Calculated properties

Zr3V3Ga8 (space group Immm, #71); r²SCAN (remark: the magnetic order is undecided); magnetic moment per atom: 0.00 μB/atom
RbB2F7 (space group P1, #1); r2SCAN+rVV10; computed electronic band gap: 9.03 eV
Cs2NbOCl5 (space group I4mm, #107); G0W0 from r2SCAN (with r2SCAN's spin-orbit coupling added); computed direct bandgap E_g,dir (G0W0 with SOC): 4.82 eV; computed difference between the direct and fundamental band gaps (G0W0+SOC): 0.06 eV
Ca2Ti3O8 (space group Cmm2, #35); r²SCAN; ρ_calc: 3.44 g/cm^3; formation energy ΔE_cp relative to the most competing phases: 62 meV per atom; cohesive energy (E_coh): 6.51 eV per atom
LiYRuH6 (space group F-43m); r²SCAN; max. k_t²: 0.7 %; maximum longitudinal piezoelectric coefficient d_33: 3.7 pC/N; largest e_33 over all crystal orientations: 0.35 C/m²; highest e31,f of a substrate-clamped film: 0.33 C/m²; maximum longitudinal piezoelectric voltage coefficient: 30.6 mV m/N; maximum piezoelectric energy-harvesting FOM (e31,f)²/(ε_0ε_r): 0.9 GPa
KGe2SbTe4 (space group R-3m, #166); r2SCAN+rVV10; static k value: 181.8
Sb2S2ICl (space group Pmc21, #26); r²SCAN; effective mass of electrons: 0.55 m_0
CaRh2B2 (space group Fddd, #70), element: Rh; r2SCAN, with a core hole; site-averaged rhodium 3d5/2 XPS binding energy calculated with a core hole: 307.97 eV; maximum Rh 3d5/2 BE difference between sites: 0.00 eV
Sb3O5F3 (space group P1, #1); r2SCAN+D4; magnetic moment per atom: 0.00 μB/atom
Lu3Pd2CuAl3 (space group P-62m, #189); r²SCAN; ρ_calc: 8.80 g/cm^3; formation energy ΔE_cp relative to the most competing phases: -1 meV per atom; cohesive energy (E_coh): 4.76 eV per atom; density of states at the Fermi energy: 0.44 per eV per atom
Cu2PtBr6 (space group R-3, #148); r2SCAN+D4; ρ_calc: 5.87 g/cm^3
ThRh2B2 (space group I4/mmm, #139); r²SCAN; phonon-limited electrical resistivity at 300 K in the lowest-resistivity direction: 7.44 uOhm cm; ρ_max/ρ_min over crystal directions: 3.36; phonon contribution to the resistivity at 77 K (Ziman formula, r2SCAN meta-GGA): 2.12 uOhm cm; r2SCAN phonon-limited TCR at 300 K: 0.393 % per K; Drude mean free time of electrons at 300 K from the r2SCAN functional: 16.4 fs; ħω_p (r²SCAN): 4.62 eV
Li2Sr3Hf8N12 (space group R-3m, #166); r²SCAN; atomic volume: 12.4 Å³ per atom
GeIrSe (space group P21/c, #14); r2SCAN+rVV10; ΔH_f: -0.51 eV per atom
Cs2OsONI5 (space group I4mm, #107); r2SCAN+rVV10; wavenumber of the strongest IR band: 1823 cm⁻¹; integrated molar absorption coefficient of the strongest IR line: 1471 km/mol per formula unit; total IR intensity per unit volume: 4.66 km/mol per Å³; strength of the most intense infrared absorption line normalised to the summed strength of all lines: 87 %; maximum phonon frequency ω_max at the Gamma point (no NAC): 1823 cm⁻¹
Th3AlSi3H2 (space group P-62m); r²SCAN; ρ_calc: 7.35 g/cm^3; formation energy ΔE_cp relative to the most competing phases: 69 meV per atom; cohesive energy (E_coh): 5.06 eV per atom; density of states at the Fermi energy: 0.37 per eV per atom
ThTiBr4Cl4 (space group I-4, #82); r2SCAN with spin-orbit coupling; r2SCAN+SOC band gap: 2.24 eV
Tc2O7 (space group Pbca, #61); r2SCAN+rVV10; atomic volume: 14.5 Å³ per atom; vs experiment: volume = 15.97 Å³/atom (diffraction)
LiHgB3O6 (space group P-1); HSE06, of the electrons alone, at long wavelengths; birefringence magnitude: 0.254; n: 1.548
Y2Ti2O7 (space group P21, #4); r²SCAN; computed minimum direct band gap: 3.54 eV
Li2HgSnTe4 (space group I-4), share: 13; PBE0 with 13% exact exchange; band gap calculated using PBE0 with 13% Hartree–Fock exchange: 1.71 eV
Cs6CdC48 (space group P2/m, #10), wavelength: 633, thickness: 10; GGA-PBEsol; a* (CIE 1976 L*a*b*): 41; CIELAB b*: 4; CIE 1976 a,b chroma: 41; flat-surface solar absorptance: 57 %; luminous transmittance in daylight (10 nm film): 93 %; spectral width of the hyperbolic region: 0.97 eV
Ti3TcC2As2 (space group P3m1); GGA-PBEsol; magnetic moment per atom: 0.00 μB/atom
LiLa4CuO8 (space group Cmmm, #65); r²SCAN; effective mass of electrons: 2.99 m_0